RhCo3 (Cmmm)
functional: MACE-MPA-0 (machine-learned potential)
K0: 206 GPa

orthorhombic InCuAsCl (No. 24)
functional: DFT (PBEsol)
lattice parameter along the a axis: 5.843 Å
unit-cell parameter b: 6.097 Å
cell parameter along the c axis: 10.82 Å
density: 4.974 g/cm^3
mean nearest-neighbor separation: 2.410 Å
shortest Cu nearest-neighbour distance: 2.326 Å

Na2LiS3 (Amm2), -1% biaxial strain in the (001) plane
functional: r2SCAN meta-GGA
CBM effective mass: 0.33 m0

trigonal GeSi₃C₃Sn (No. 156)
functional: PET-OMat-S (machine-learned potential)
G_VRH: 78.86 GPa
Young's modulus E in the Hill approximation: 196.6 GPa
elastic tensor component C11: 216.4 GPa
elastic tensor component C12: 68.05 GPa
elastic tensor component C13: 77.59 GPa
elastic tensor component C33: 298.0 GPa

HfTiVN3 (P-3m1)
functional: PET-OMAD-S (machine-learned potential)
elastic tensor component C44: 174.7 GPa
Poisson's ratio (Voigt–Reuss–Hill average): 0.276
polycrystalline longitudinal elastic wave velocity vl: 7.135 km/s
aggregate shear-wave velocity VS: 3.968 km/s
elastic Debye temperature θD: 616.9 K

monoclinic AlGaIn₂Se₆ (No. 8)
functional: DFT (PBE)
density: 5.243 g/cm^3
mean nearest-neighbor separation: 2.562 Å
lattice parameter along the a axis: 16.70 Å
unit-cell parameter b: 3.988 Å
cell parameter along the c axis: 7.798 Å
β (conventional cell): 102.7 °

orthorhombic SnSc₂MgO₆ (No. 44)
functional: LAK
remark: doubtful: it includes the strain energy of another functional's geometry
ΔEf: -2.97 eV per atom

Ir
functional: DFT (PBE)
density of states within about 0.2 eV of the Fermi energy: 0.954 states/eV per atom
Fermi velocity averaged over the Fermi surface: 7.633 10⁵ m/s
G_VRH: 221.9 GPa
Young's modulus E in the Hill approximation: 549.2 GPa
elastic tensor component C11: 586.4 GPa
elastic tensor component C12: 230.2 GPa
experimental value: shear modulus = 210 GPa (fcc, 293 K), Young's modulus = 538 GPa (fcc, 298 K), C11 = 580 GPa (single crystal, 300 K), C12 = 242 GPa (single crystal, 300 K)

rock-salt AlN
functional: PBE+D3
relative energy E_rel (reference: P63/mmc structure): 27.10 meV atom⁻¹

trigonal Mo₄Ta₂CN₅ (No. 156), +2% biaxial strain in the (0001) plane
functional: MACE-MPA-0 (machine-learned potential)
volume per atom: 10.7 Å³/atom

tetragonal Fe₃Pt (No. 123)
functional: revPBE
density of states within about 0.2 eV of the Fermi energy: 0.815 states/eV per atom
spin polarisation of the electronic states near the Fermi level: -67.40 %
largest on-site spin moment: 2.862 μ_B
experimental value: Fe3Pt (Cu3Au type, Pm-3m): ordered moment = 2.7 μB (for Fe, 4.2 K, atomically ordered)

SnGeSi2O8 (P2/m)
functional: r2SCAN meta-GGA
calculated E_gap: 2.85 eV

monoclinic GeSiO₂S₂ (No. 5)
functional: DFT (PBEsol)
calculated smallest valence-to-conduction band gap at the same k-point: 2.392 eV

cubic InAgCs₂F₆ (No. 225), on the lattice of Cs2NaInF6
functional: DFT (PBEsol)
Poisson's ratio (Voigt–Reuss–Hill average): 0.377
polycrystalline longitudinal elastic wave velocity vl: 3.813 km/s
aggregate shear-wave velocity VS: 1.695 km/s
elastic Debye temperature θD: 219.6 K

CrTe₂, freestanding sheet
functional: DFT (PBE)
net magnetization: 0.81 μB per atom

monoclinic CuAuZr₂Hf₂ (No. 12), -4.5% biaxial strain in the (010) plane
functional: DFT-LDA
density of states within about 0.2 eV of the Fermi energy: 0.637 states/eV per atom

tetragonal GaTlTe₂ (No. 140)
functional: HSE06@PBE
calculated E_gap: 0.54 eV
experimental value: band gap = 0.84 eV (thermal gap from electrical transport)

rhombohedral MnCoFe₂ (No. 160), -1.5% biaxial strain in the (0001) plane
functional: DFT (PBE)
remark: doubtful
lattice parameter along the a axis: 2.448 Å
cell parameter along the c axis: 24.33 Å
density: 8.901 g/cm^3
mean nearest-neighbor separation: 2.425 Å
shortest Mn nearest-neighbour distance: 2.403 Å
distance from Mn to its farthest first-shell neighbor: 2.481 Å

tetragonal Y₂SiWO₈ (No. 82), +0.5% uniaxial strain along [001]
functional: HSE06@PBE
calculated E_gap: 4.73 eV

monoclinic MnAg₂C₂O₆ (No. 14)
functional: r2SCAN meta-GGA
calculated k-mesh bandgap (can be wider than the actual bandgap, values under 0.1 eV given as 0): 1.73 eV

orthorhombic ReNbS₂Te₂ (No. 31), +2.4% biaxial strain in the (001) plane, other dimensions held
functional: r2SCAN+D3(BJ)
density of states within about 0.4 eV of the Fermi energy: 0.378 states/eV per atom
elastic strain energy: 15.37 meV atom⁻¹
average in-plane stress (tensile positive): 4.360 GPa

orthorhombic Sn₂SbS₂I₃ (No. 63), +3% biaxial strain in the (010) plane
functional: rev-vdW-DF2
elastic strain energy: 10.75 meV atom⁻¹
average in-plane stress (tensile positive): 1.851 GPa

trigonal Mg₆SeTe₅ (No. 156)
functional: DFT (PBEsol)
calculated E_gap: 1.98 eV

trigonal MoWSe₂Te₂ (No. 156), -0.5% biaxial strain in the (0001) plane
functional: HSE06 hybrid DFT
calculated E_gap: 1.03 eV

tetragonal Al₂PAs (No. 115), -1% uniaxial strain along [110]
functional: DFT (PBEsol)
remark: doubtful
ε∞ (isotropic average): 8.909

trigonal Sn₃VS₇Se (No. 156), +1% biaxial strain in the (0001) plane
functional: rev-vdW-DF2
volume per atom: 22.4 Å³/atom

monoclinic Hg₄Pb₄S₇Se (No. 8)
functional: PET-OMat-S (machine-learned potential)
ΔEf: -0.25 eV per atom

monoclinic Si₃Ge₅ (No. 6), +2% biaxial strain in the (010) plane
functional: PET-MAD-S 1.6 (machine-learned potential)
elastic strain energy: 8.541 meV atom⁻¹
average in-plane stress (tensile positive): 3.072 GPa

trigonal Sn₃Si (No. 156)
functional: DFT (PBEsol)
density: 5.196 g/cm^3
mean nearest-neighbor separation: 2.659 Å
lattice parameter along the a axis: 4.406 Å
cell parameter along the c axis: 7.302 Å
Sn-site bond length averaged over the 4 nearest neighbours: 2.736 Å

monoclinic Al₂Sc₃N₅ (No. 12), -1.5% biaxial strain in the (100) plane
functional: DFT (PBEsol)
remark: doubtful: the gap is so narrow that the bands may be inverted
orientationally averaged effective hole mass (harmonic average): 0.415 m0

Bi₄SSe₅, freestanding sheet
functional: DFT (PBE)
remark: doubtful
IP: 5.89 eV

rhombohedral Al₃InO₆ (No. 155)
functional: HSE06@PBE
calculated smallest valence-to-conduction band gap at the same k-point: 5.540 eV